First-principles data

At the DFT-PBEsol level, Ni3B in Pnma (+2.4% uniaxial strain along [010]) shows a volume of 9 Å³ per atom. When unstrained Ni3B (Pnma) is measured, the volume is 9.48 Å³/atom (293 K, diffraction).
According to PBE+D3(BJ), Bi2Sb4Se2Te7 in Cm, no. 8 (-3% biaxial strain in the (100) plane) has a volume of 30 Å³ per atom.
At the DFT (r2SCAN) level, TaTiC2 in P4/mmm, no. 123 shows a volume of 11 Å³ per atom.
At the PET-OMat-S (machine-learned potential) level, VMnCS in P3m1, no. 156 shows a volume of 11 Å³ per atom.
At the SevenNet-l3i5 (machine-learned potential) level, ordered Sn0.25Ge0.75 in P-4m2, no. 115 shows a volume of 26 Å³ per atom.
According to EAM (force field), Al3CuAg in R3m, no. 160 has a volume of 16 Å³ per atom.
According to SevenNet-0 (machine-learned potential), Cs2ThF6 in P-62m has a volume of 20 Å³ per atom.
According to SevenNet-l3i5 (machine-learned potential), Au3Ag5 in Pm (+1% uniaxial strain along [100]) has a volume of 18 Å³ per atom.
According to DFT-PBEsol, AgScTe2 in R3m, no. 160 has a volume of 28 Å³ per atom.
At the rev-vdW-DF2 level, TiWSe2Te2 in P3m1, no. 156 shows a volume of 24 Å³ per atom.
At the SevenNet-l3i5 (machine-learned potential) level, kesterite SnHgCu2Se4 (-2% biaxial strain in the (001) plane) shows a volume of 25 Å³ per atom. When unstrained SnHgCu2Se4 (I-42m) is measured, the volume is 24.25 Å³/atom (diffraction).
According to DFT-PBEsol, ordered LiTa0.5Nb0.5O3 in R3, no. 146 (+0.75% biaxial strain in the (10-10) plane) has a volume of 11 Å³ per atom.
According to DFT-PBEsol, ordered Na0.5Li0.5NbO3 in R32, no. 155 has a volume of 11 Å³ per atom.
According to PET-OMat-S (machine-learned potential), ordered Ga0.5Al0.5N in P-6m2, no. 187 has a volume of 11 Å³ per atom.
According to DFT-PBEsol, Ti3Lu4O12 in R-3, no. 148 (at 4 GPa) has a volume of 11 Å³ per atom.
At the DFT-PBEsol level, FeB4 in Pnnm shows a volume of 7 Å³ per atom. Experiment gives it a volume of 7.28 Å³/atom (diffraction).
At the DFT-PBEsol level, Al2GaSb3 in P3m1, no. 156 shows a volume of 29 Å³ per atom.
At the DFT-PBE level, TaBaO3 in Pm-3m, no. 221 (-1.5% biaxial strain in the (111) plane) shows a volume of 14 Å³ per atom.
According to SevenNet-0 (machine-learned potential), NiCuCoRh in Cm, no. 8 has a volume of 12 Å³ per atom.
At the PET-MAD-S 1.6 (machine-learned potential) level, Ga2Cd3Pt3 in Pmm2, no. 25 (at 8 GPa) shows a volume of 16 Å³ per atom.
According to DFT-PBE, ordered Sn0.25Ge0.25Si0.5P in I-4, no. 82 has a volume of 22 Å³ per atom.
According to DFT-PBEsol, Ni2Ir3CoSi3 in P3m1, no. 156 has a volume of 13 Å³ per atom.
According to AM05, ordered PbSe0.5Te0.5 in P4/mmm, no. 123 has a volume of 31 Å³ per atom.
According to r2SCAN+rVV10, ordered ZnTe0.75S0.25 in Cm, no. 8 has a volume of 26 Å³ per atom.